| crystal | space group | system | theory | V/N [A^3/atom] | experiment |
|---|---|---|---|---|---|
| LaPt2Sn | R-3m | - | PET-OMAD-S (machine-learned potential) | 22.1 | - |
| NaLiSrBr4 | Cm | at 2 gigapascals | DFT (r2SCAN) | 28.1 | - |
| NiPdZn2As2 | P-4m2 | +0.75% [100] uniaxial strain | BEEF-vdW | 17.1 | - |
| Zr4AuCu | I422 | - | MACE-MPA-0 (machine-learned potential) | 20.5 | - |
| Ti3Cu4 | I4/mmm | - | HISS | 13.8 | volume = 13.86 Å³/atom (diffraction) |
| BaLiBSe3 | C2/m | at 6 gigapascals | DFT-PBEsol | 20.9 | - |
| AlB2-type TiB2 | P6/mmm | - | DFT (r2SCAN) | 8.5 | volume = 8.55 Å³/atom (diffraction) |
| Sr2MgAlIn2 | Cm | +2.25% [010] uniaxial strain | hybrid DFT (HSE06) | 29.3 | - |
| Sc2InAl3N6 | P3m1 | - | PET-MAD-S 1.6 (machine-learned potential) | 10.0 | - |
| TaIr | I4_1/amd | - | DFT-PBEsol | 15.7 | TaIr (Pmma): volume = 15.47 Å³/atom (diffraction) |
| Ba2Rh2Si3Ge3 | C2 | - | PET-OMAD-S (machine-learned potential) | 19.8 | - |
| Sr2CaSnTe2Se2 | P2/m | - | DFT-PBEsol | 31.1 | - |
| CsAlC2O6 | R-3 | - | DFT (r2SCAN) | 13.1 | - |
| Hf3PtS3Se5 | P3m1 | - | vdW-DF2 | 25.9 | - |
| SnCd2Hg2Se5 | I-4m2 | - | DFT-PBEsol | 30.1 | - |
| SbP3O4F4 | P1 | - | r2SCAN+D3(BJ) | 15.6 | - |
| Pt2Ag3 | R-3m | - | HISS | 16.2 | - |
| SrRuTeO6 | P312 | -2.4% uniaxial strain along [0001] | hybrid DFT (HSE06) | 13.9 | - |
| Ni3Sb | P63/mmc | - | PET-OMat-S (machine-learned potential) | 12.9 | Ni3Sb (Pmmn): volume = 13.02 Å³/atom (diffraction) |
| Ca3PdAs4 | Immm | - | PET-OMAD-S (machine-learned potential) | 23.6 | - |
| GaAl2N2P | Cm | - | PET-MAD-S 1.6 (machine-learned potential) | 13.4 | - |
| HgZn4S4Se | R3m | - | DFT-PBEsol | 20.9 | - |
| PbSi4C | Imm2 | - | hybrid DFT (HSE06) | 19.2 | - |
| K2BaTa2O7 | I4/mmm | at 16 gigapascals | hybrid DFT (HSE06) | 13.2 | - |